First-principles data

1. UPt2Si in Cmcm: DFT-r2SCAN maximum local magnetic moment 2.07 μB, Js 0.00 T, abs(P(EF)) 0.00 %, energy advantage of parallel spin alignment over the best alternative arrangement -32 meV per magnetic atom
2. Sc7V9O24 in P1: r2SCAN+U theoretical band gap 1.04 eV
3. TlSe-type InTlS₂: DFT-r2SCAN ε_elec from r2SCAN 6.89; vs measured: InTlS2 (C2/c): electronic permittivity = 6.55 (in the basal plane, 300 K, Wemple-DiDomenico fit to the visible and near-infrared index)
4. Sn₄PbCa₇Se₁₆ in No. 12: HSEsol magnetic moment per atom 0.00 μB per atom
5. TaBa₃NaO₆ in No. 167: DFT-r2SCAN cell volume per atom 16.6 Å3/atom
6. β-Al₂Te₃ in No. 14, Se_Al defect: the study of a defect in DD-RSH-CAM (with r2SCAN+rVV10's lattice and size correction) DD-RSH-CAM donor transition level below the conduction band minimum 2.05 eV, DD-RSH-CAM acceptor ionisation energy of the defect, measured from the valence band edge 0.94 eV, deepest defect level from the nearest band edge (DD-RSH-CAM) 1.04 eV
7. Zn2BeO3 in Imm2, neutral Zn vacancy: r2SCAN+rVV10 change in total cell magnetization due to one vacancy 1.86 μB
8. MoMg₃O₆(11-20) in No. 146: G0W0 from r2SCAN, with the vacuum from r2SCAN EA (G0W0, most stable surface) 4.34 eV, E_vac − E_VBM (G0W0, lowest-energy surface) 8.83 eV